PET-OMAD-S (machine-learned potential) gives Ni₂RuGa₃ in P3̄m1 a volume of 12.4 Å³/atom. PET-OMat-S+D3(BJ) (machine-learned potential) predicts that zinc-blende BP in F-43m has a volume of 11.4 Å³/atom. Experiment gives it a volume of 11.68 Å³/atom (diffraction). rSCAN predicts that GaBP2 in P-4m2 (-0.5% biaxial strain in the (001) plane) has a volume of 15.7 Å³/atom. PET-OMAD-S (machine-learned potential) gives Ga2PN in P-4m2 a volume of 15.4 Å³/atom. r2SCAN gives trigonal YOF (under an applied pressure of 10 GPa) a volume of 12.4 Å³/atom. When YOF (R-3m) at ambient pressure is measured, the volume is 13.10 Å³/atom (diffraction). PBEsol predicts that zinc-blende AlAs (-1.6% uniaxial strain parallel to [001]) has a volume of 22.8 Å³/atom. In the lab, unstrained AlAs (F-43m) shows a volume of 22.67 Å³/atom (diffraction). PBEsol predicts that rhombohedral Sb (-0.75% biaxial strain parallel to (101̄0)) has a volume of 29.6 Å³/atom. In the lab, unstrained Sb (R-3m) shows a volume of 30.14 Å³/atom (diffraction). LAK gives T2-MgAl2C2 in P-3m1 a volume of 11.3 Å³/atom. Experiment gives it a volume of 11.49 Å³/atom (298 K, diffraction). rev-vdW-DF2 predicts that AuCu3-type Pd₃Lu has a volume of 16.7 Å³/atom. In experiments on it, the volume is 16.43 Å³/atom (diffraction). PBEsol predicts that antifluorite K₂Se in Fm3̄m has a volume of 36.6 Å³/atom. When it is measured, the volume is 37.69 Å³/atom (diffraction). PBE predicts that sphalerite ZnSe (+1% uniaxial strain parallel to [001]) has a volume of 23.9 Å³/atom. In experiments on unstrained ZnSe (F-43m), the volume is 22.55 Å³/atom (diffraction). PBEsol predicts that Ga4P3As in P-4m2 has a volume of 20.7 Å³/atom.